r²SCAN+U predicts that rutile MoO2 in P42/mnm has an E_form of -2.05 eV/atom. Experimentally, it has a formation enthalpy of -130 kcal/mol, or -1.879 eV/atom (tetragonal, TiO2 type, 298 K).

r2SCAN gives Pt5Si2 in I4/m an E_form of -0.69 eV/atom.

r²SCAN+U gives ordered W0.25Mo0.75O2 in C2/m an E_form of -2.08 eV/atom.

r²SCAN+rVV10 gives Rb4MgCr3Cl12 in Im-3 an E_form of -1.96 eV/atom.

HSEsol predicts that WO3 in P63cm has an E_form of -2.16 eV/atom. Experimentally, WO3 (P21/c) has a formation enthalpy of -842.9 kJ/mol, or -2.184 eV/atom.

r²SCAN+rVV10 predicts that FrNdPo2 in P63/mmc has an E_form of -1.39 eV/atom.

r²SCAN+U predicts that Mn2SiO5 in I41/a has an E_form of -2.36 eV/atom.

r²SCAN+rVV10 gives GeTeSe4 in Cmcm an E_form of 0.01 eV/atom.

r²SCAN+U gives As2O5 in C2/c an E_form of -1.24 eV/atom. As measured, As2O5 (amorphous) has a formation enthalpy of -925 kJ/mol, or -1.37 eV/atom (298.15 K).

r2SCAN predicts that Ta3Te in C2/m (nonmagnetic calculation) has an E_form of -0.14 eV/atom.

r²SCAN+rVV10 predicts that NbFeNiAs in Cmcm has an E_form of -0.38 eV/atom.

r2SCAN gives allabogdanite (Fe2P) an E_form of -0.32 eV/atom. As measured, Fe2P (P-62m) has a formation enthalpy of -160.25 kJ/mol (298 K).

r²SCAN+rVV10 gives MgAl10O16(NO2)6(NO3)6 in C2/m (nonmagnetic calculation) an E_form of -1.36 eV/atom.

r2SCAN gives Y3VAl12C12 in P-3m1 an E_form of -0.36 eV/atom.

r2SCAN gives ZrSi4 in Cmcm an E_form of -0.22 eV/atom.

r²SCAN+rVV10 predicts that Ga2Ge3Bi5 in R-3m has an E_form of 0.14 eV/atom.

r²SCAN+U gives La2NiMnO6 in P321 an E_form of -2.73 eV/atom.

r2SCAN gives Nb2Cu2B in P4/m an E_form of -0.26 eV/atom.

r²SCAN+rVV10 gives NiTiF6 in P-31m an E_form of -3.07 eV/atom.

r²SCAN+rVV10 predicts that MgGe2Bi2 in P3 has an E_form of -0.03 eV/atom.

r2SCAN gives CoCO3 in R-3c an E_form of -1.38 eV/atom. In experiments on it, the formation enthalpy is -713 kJ/mol (298 K).

r²SCAN+U+rVV10 gives Zn2VO(AsO4)2 in Cc an E_form of -1.70 eV/atom.

r2SCAN gives Li2BeCl4 in I-4 an E_form of -1.88 eV/atom. In experiments on Li2BeCl4 (phase not stated), the formation enthalpy is -1320 kJ/mol, or -1.9544 eV/atom (298 K).

HSE06+D3 gives Cu3SnO5 in P1 an E_form of -0.93 eV/atom.